Computed values

[PBEsol] KLiZnS2 [I-4m2] (remark: without LO-TO splitting): top zone-centre optical mode = 436 cm⁻¹
[PET-MAD-S 1.6 (machine-learned potential)] CaF2-type nickel disilicide, -2% [110] uniaxial strain: volume per atom = 12.8 A^3/atom; vs experimental value: unstrained NiSi2 (Fm-3m): volume 13.17 Å³/atom (diffraction)
[PBE] ordered Cd0.5Zn0.5WO4 [No. 3], +3% [010] uniaxial strain: calculated Eg (direct) = 2.953 eV
[revTPSS] indium(II) sulfide (InS), 2D form, biaxial in-plane strain ε = +2.4%: E(ε) − E(0) = 6.169 meV atom⁻¹, mean in-plane 2D stress (positive = tensile) = 1.649 N/m
[PBEsol] ordered CdS0.5Se0.5 [No. 166]: volume per atom = 20.8 A^3/atom
[TPSS] PdO [Fm-3m]: density of states within about 0.2 eV of the Fermi energy = 0.629 states/eV per atom, average Fermi velocity = 6.526 10⁵ m/s
[SevenNet-0+D3(BJ) (machine-learned potential)] α-gallia [No. 167]: Voigt–Reuss–Hill shear modulus = 80.99 GPa, VRH-averaged elastic modulus E = 215.5 GPa, relative total energy (C2/m phase taken as zero) = 17.16 meV atom⁻¹; vs experimental value: Ga2O3 (R-3c): Young's modulus 283.4 GPa (film, (0001) face, nanoindentation); Ga2O3 (β, C2/m): shear modulus 88 GPa (Voigt average from measured single-crystal stiffnesses)
[PBEsol] CaSrAsBr [No. 25], in the SrCaAsI lattice: ⟨dNN⟩ = 2.943 angstrom, mean distance between the bromine site and the 4 closest atoms = 3.207 angstrom